Computed values

Cd3Se2Te [P3m1]
functional: r2SCAN0
computed smallest direct gap: 1.901 eV

ilmenite-type magnesium metagermanate, +0.5% uniaxial strain parallel to [0001]
functional: HSE06 hybrid DFT
computed smallest direct gap: 6.048 eV
experiment: unstrained MgGeO3 (Pbca): optical gap 5.68 eV (polycrystal, 295 K, diffuse reflectance)

AlN [Fm-3m], +3.6% shear strain between [110] and [001]
functional: HSE06 hybrid DFT
computed smallest direct gap: 7.032 eV
experiment: AlN (F-43m): smallest direct gap 5.93 eV (film, spectroscopic ellipsometry)

lithium thiogallate [I-42d], fixed LiInS2 cell
functional: DFT (PBEsol)
computed smallest direct gap: 2.480 eV
experiment: unstrained LiGaS2 (orthorhombic Pna21): band gap 4.15 eV (single crystal, optical absorption)

LiBiS2 [R-3m], biaxially strained by +0.75% in the (0001) plane
functional: evGW@r2SCAN
computed smallest direct gap: 2.193 eV

Sn2HfO4 [P42/mbc]
functional: HSE06 hybrid DFT
computed smallest direct gap: 2.716 eV

ScIn2N3 [Imm2]
functional: HSE06 hybrid DFT
computed smallest direct gap: 2.143 eV

potassium auride [Fm-3m]
functional: RS-DDH
computed smallest direct gap: 3.464 eV

Sc2ZnO4 [R3m], under 4 GPa pressure
functional: SOGGA11
computed smallest direct gap: 3.260 eV

ScInN2 [Pmmn], at 2 GPa
functional: DFT (PBEsol)
computed smallest direct gap: 1.925 eV

LaSc3O6 [R3]
functional: r2SCAN+D3(BJ)-ATM
computed smallest direct gap: 4.900 eV

GaB2P3 [Imm2]
functional: r2SCANh
computed smallest direct gap: 1.530 eV

Ba2AgN [R3m]
functional: DFT (PBEsol)
computed smallest direct gap: 0.694 eV

GaBiO4 [Cmmm]
functional: HISS
computed smallest direct gap: 2.409 eV
hole mass (harmonic mean over directions): 0.772 m_e
shear modulus (Hill average): 98.44 GPa
Young's modulus (Hill average): 255.9 GPa
Poisson's ratio (Hill average): 0.300
longitudinal speed of sound in a polycrystal: 6.415 km/s

KH2SI [Pmma]
functional: mBEEF
computed smallest direct gap: 4.492 eV

In4Se5S [Pm]
functional: HSE06 hybrid DFT
computed smallest direct gap: 1.644 eV

ilmenite-type LiNbO3 [R-3]
functional: QSGW
computed smallest direct gap: 6.994 eV
experiment: LiNbO3 (R3c): smallest direct gap 3.8 eV (single crystal, optical absorption)

Y2AlN3 [Immm], biaxially strained by +0.8% in the (010) plane
functional: optB86b-vdW
computed smallest direct gap: 1.177 eV

Zn2SiO4 [I-42m], +0.5% uniaxial strain along [001]
functional: PBE0
computed smallest direct gap: 5.866 eV
experiment: unstrained Zn2SiO4 (willemite, R-3): band gap 5.4 eV

lanthanum scandate [P21/m]
functional: DFT (PBEsol)
computed smallest direct gap: 3.932 eV
experiment: LaScO3 (Pnma): band gap 6.0 eV (onset of optical conductivity)

BSeCl [Amm2], +2% uniaxial strain parallel to [010]
functional: HISS
computed smallest direct gap: 3.379 eV

Al3PSb2 [I-4m2], -1.5% biaxial strain in the (001) plane
functional: DFT (PBEsol)
computed smallest direct gap: 0.759 eV

LiBO2 [Cc]
functional: DFT-LDA
computed smallest direct gap: 5.072 eV
experiment: LiBO2 (P21/c): optical gap 7.56 eV (vacuum-UV transmission cutoff)

Sc2YN3 [Cmcm]
functional: HISS+SOC
computed smallest direct gap: 1.568 eV
hole mass (harmonic mean over directions): 0.362 m_e